{"compound": "HfGeO4", "space_group": "Cmmm", "system": "+1.5% uniaxial strain along [010]", "method": "PBE", "volume per atom [Å³/atom]": 11.4, "experimental value": "unstrained HfGeO4 (I41/a): volume = 10.34 Å³/atom (diffraction)"}
{"compound": "orthorhombic In6AlGaP8", "space_group": "Amm2", "method": "r2SCAN", "volume per atom [Å³/atom]": 20.2}
{"compound": "chalcopyrite zinc silicon arsenide", "space_group": "I-42d", "system": "-1% biaxial strain in the (100) plane", "method": "PET-MAD-S 1.6 (machine-learned potential)", "volume per atom [Å³/atom]": 21.3}
{"compound": "SnGe2S3", "space_group": "Immm", "method": "PBEsol", "volume per atom [Å³/atom]": 20.6}
{"compound": "ZrSn2N4", "space_group": "Pm", "method": "PBE", "volume per atom [Å³/atom]": 17.2}
{"compound": "Pd2Se3S", "space_group": "P21", "method": "rev-vdW-DF2", "volume per atom [Å³/atom]": 20.9}
{"compound": "orthorhombic SrIn2Se4", "space_group": "Cccm", "method": "vdW-DF-cx", "volume per atom [Å³/atom]": 29.4}
{"compound": "tetragonal aluminum tantalate", "space_group": "P-4m2", "method": "MACE-MPA-0 (machine-learned potential)", "volume per atom [Å³/atom]": 10.2, "experimental value": "AlTaO4 (C2/m): volume = 11.73 Å³/atom (diffraction)"}
{"compound": "trigonal silver indium telluride", "space_group": "P3m1", "method": "PBEsol", "volume per atom [Å³/atom]": 33.2, "experimental value": "AgInTe2 (I-42d): volume = 33.02 Å³/atom (diffraction)"}
{"compound": "cadmoselite (cadmium selenide)", "method": "PET-OMAD-S (machine-learned potential)", "volume per atom [Å³/atom]": 28.2, "experimental value": "volume = 28.05 Å³/atom (diffraction)"}
{"compound": "ScGe2TaO6", "space_group": "Fm-3m", "system": "at 16 GPa", "method": "PBE", "volume per atom [Å³/atom]": 12.0}
{"compound": "orthorhombic InSc2Al3N6", "space_group": "Amm2", "method": "PET-OMAD-S+D3(BJ) (machine-learned potential)", "volume per atom [Å³/atom]": 9.9}
{"compound": "GaAlP2", "space_group": "P3m1", "method": "WC", "volume per atom [Å³/atom]": 20.4}
{"compound": "orthorhombic MnCo2NiAl4", "space_group": "Pmmm", "system": "P4/mmm order", "method": "PBEsol", "volume per atom [Å³/atom]": 11.6}
{"compound": "tetragonal PbTiO2S", "space_group": "P4/mmm", "system": "at 7.5 GPa", "method": "PET-OMat-S (machine-learned potential)", "volume per atom [Å³/atom]": 14.8}
{"compound": "InS", "space_group": "P63/mmc", "method": "PET-OMat-S+D3(BJ) (machine-learned potential)", "volume per atom [Å³/atom]": 26.3, "experimental value": "InS (Pnnm): volume = 23.29 Å³/atom (diffraction)"}
{"compound": "rhombohedral ZrTi2Nb2N5", "space_group": "R3m", "method": "PET-OMat-S (machine-learned potential)", "volume per atom [Å³/atom]": 10.7}
{"compound": "titanium dioxide (anatase)", "method": "MACE-MPA-0+D3(BJ) (machine-learned potential)", "volume per atom [Å³/atom]": 11.6, "experimental value": "volume = 11.36 Å³/atom (diffraction)"}
{"compound": "HfZrO4", "space_group": "Pc", "system": "+0.5% uniaxial strain along [001]", "method": "PBE", "volume per atom [Å³/atom]": 11.5}
{"compound": "hexagonal MoReS4", "space_group": "P-6m2", "method": "rev-vdW-DF2", "volume per atom [Å³/atom]": 17.6}
{"compound": "cubic Be4TeSe3", "space_group": "P-43m", "method": "PBE", "volume per atom [Å³/atom]": 18.7}
{"compound": "WMo2SnSe8", "space_group": "P-6m2", "method": "PBE+D3(BJ)", "volume per atom [Å³/atom]": 20.9}
{"compound": "Pt2Si", "space_group": "P-62m", "system": "-1.2% biaxial strain in the (0001) plane", "method": "PBEsol", "volume per atom [Å³/atom]": 14.3, "experimental value": "unstrained Pt2Si (I4/mmm): volume = 15.49 Å³/atom (diffraction)"}
{"compound": "tetragonal lithium orthoantimonate", "space_group": "I4/mmm", "system": "+1.6% biaxial strain in the (001) plane", "method": "vdW-DF-cx", "volume per atom [Å³/atom]": 9.8, "experimental value": "unstrained Li3SbO4 (P2/c): volume = 9.49 Å³/atom (293 K, diffraction)"}
{"compound": "tetragonal SnBi2Te4", "space_group": "I-4m2", "method": "PBE", "volume per atom [Å³/atom]": 36.0}
{"compound": "rhombohedral RbLuAsI", "space_group": "R3m", "system": "at 4 GPa", "method": "PBE", "volume per atom [Å³/atom]": 31.0}
{"compound": "hexagonal ScCuMn3O8", "space_group": "P63mc", "method": "PBE+U", "volume per atom [Å³/atom]": 11.0}
{"compound": "orthorhombic NaAg3H4", "space_group": "Pmmm", "method": "r2SCAN", "volume per atom [Å³/atom]": 11.0}
{"compound": "orthorhombic Li2Sn2O5", "space_group": "Ccc2", "system": "+0.5% uniaxial strain along [010]", "method": "MACE-MPA-0 (machine-learned potential)", "volume per atom [Å³/atom]": 15.7}
{"compound": "trigonal InGaN2", "space_group": "P3m1", "method": "PBEsol", "volume per atom [Å³/atom]": 13.4}
{"compound": "CuPt-ordered In2PAs", "system": "-1.5% biaxial strain in the (0001) plane", "method": "PBE", "volume per atom [Å³/atom]": 27.2}
{"compound": "lithium fluoride", "method": "PBE+D3", "volume per atom [Å³/atom]": 8.0, "experimental value": "volume = 8.17 Å³/atom (diffraction)"}